DFT results

| crystal | space group | case | measured | functional | remark | result |
|---|---|---|---|---|---|---|
| AsCNb2 MAX phase | - | - | - | PBE | - | E_form -0.70 eV per atom |
| B1 HfN | - | -1.2% isotropic strain within the (110) plane | unstrained HfN (Fm-3m): volume 11.53 Å³/atom (diffraction) | r2SCAN | - | cell volume per atom 11.4 Å³ per atom |
| V3W | Fm-3m, no. 225 | - | - | PBEsol | - | cell volume per atom 13.6 Å³ per atom |
| CaO3Zn2 | I4/mmm, no. 139 | - | - | SevenNet-0 (machine-learned potential) | - | elastic modulus C44 48.41 GPa; ν_VRH 0.329; polycrystalline longitudinal sound velocity 6.208 km s⁻¹; transverse acoustic velocity v_T in polycrystalline form 3.133 km s⁻¹; θ_D from the mean sound velocity 463.0 K |
| TiAg2Al | P4mm | - | - | PET-OMAD-S (machine-learned potential) | - | cell volume per atom 16.1 Å³ per atom |
| TiAl | P2/m | - | TiAl (P4/mmm): band gap 0 eV (metallic, no gap) | r2SCAN | - | computed band-gap energy 0.00 eV |
| ordered Cd0.5Zn0.5Te | P-4m2, no. 115 | lattice fixed to that of HgZnTe2 | - | PBE0 | - | computed band-gap energy 2.48 eV |
| TaTiW2 | Cmm2, no. 35 | - | - | PBEsol+SOC | doubtful: it includes the strain energy of another functional's geometry | E_form -0.01 eV per atom |
| antifluorite Na2Se | - | - | - | PBE+D3 | - | computed direct gap E_g,dir 2.147 eV |
| AlLiO2 | I4_1/amd, no. 141 | - | - | PBEsol | - | G_H 132.3 GPa; modulus of elasticity (Hill average) 311.6 GPa; elastic modulus C11 333.9 GPa; elastic modulus C12 119.5 GPa; elastic modulus C13 94.23 GPa |
| delafossite CuGaO2 | R-3m | at 15 GPa | CuGaO2 (rhombohedral delafossite, R-3m) at ambient pressure: highest zone-centre phonon 729 cm⁻¹ (Raman spectroscopy) | PET-OMAD-S (machine-learned potential) | without LO-TO splitting | highest phonon wavenumber at q = 0 (without LO–TO splitting) 768 cm⁻¹ |
| PW | P-6m2, no. 187 | - | - | LDA | - | ρλ perpendicular to the c-axis 11.84 10⁻¹⁶ Ω m²; ρ × λ parallel to the c axis 8.000 10⁻¹⁶ Ω m² |
| AlRuTi2 | P4/mmm, no. 123 | - | - | PBE | - | computed band-gap energy 0.00 eV |
| NiAs-type PV | P6_3/mmc, no. 194 | - | - | r2SCAN | - | ρ × λ parallel to the c axis 12.66 10⁻¹⁶ Ω m² |
| nickeline (NiAs) | P63/mmc | +1.5% uniaxial strain along [0001] | - | CHGNet 0.3.0 (machine-learned potential) | - | ΔE vs. the undeformed cell 0.771 meV atom⁻¹; uniaxial stress (tension positive) 1.219 GPa |
| Si2TaTi | P4/mmm, no. 123 | - | - | PBEsol | - | bulk modulus K 147 GPa |
| rock-salt NZr | - | - | shear modulus 160 GPa, Young's modulus 510 GPa (fcc), C11 471 GPa (rock salt), C12 88 GPa (295 K, neutron scattering) | PBEsol | - | N(E) within ~0.2 eV of E_F 0.324 states/eV per atom; mean carrier speed at the Fermi energy 10.42 10⁵ m/s; G_H 157.9 GPa; modulus of elasticity (Hill average) 396.5 GPa; elastic modulus C11 583.4 GPa; elastic modulus C12 113.5 GPa |
| AgAlTi | I4mm, no. 107 | - | - | PBE | - | E_form -0.22 eV per atom |
| full-Heusler Ga2IrLi | - | - | volume 13.53 Å³/atom (diffraction) | PBEsol | - | cell volume per atom 13.6 Å³ per atom |
| YPt3 | Pm-3m | on the lattice of ScPt3 | - | r2SCAN | - | computed band-gap energy 0.00 eV |
| NiAs-type NiSb | - | pressure: 15 GPa | - | WC | doubtful | mean carrier speed at the Fermi energy 6.864 10⁵ m/s |
| CuAu-I ordered In0.5Ga0.5As | - | - | In0.5Ga0.5As (alloy, F-43m): band gap 0.72 eV (polycrystal, 300 K, direct, n = 5e16 to 2.5e18 cm-3, photoconductivity) | r2SCAN | - | computed direct gap E_g,dir 0.311 eV |
| F3Mg3N | Pm-3m, no. 221 | (111)-plane biaxial strain: +2.4%, cell clamped out of plane | - | PBEsol | - | average nearest-neighbor distance ⟨d_NN⟩ 2.139 Å; minimum first-shell coordination distance d_min of Mg 2.139 Å; first-shell Mg bond distance (max.) 2.139 Å |
| MnP-type NiSi | - | - | - | optB86b-vdW | - | N(E) within ~0.2 eV of E_F 0.257 states/eV per atom |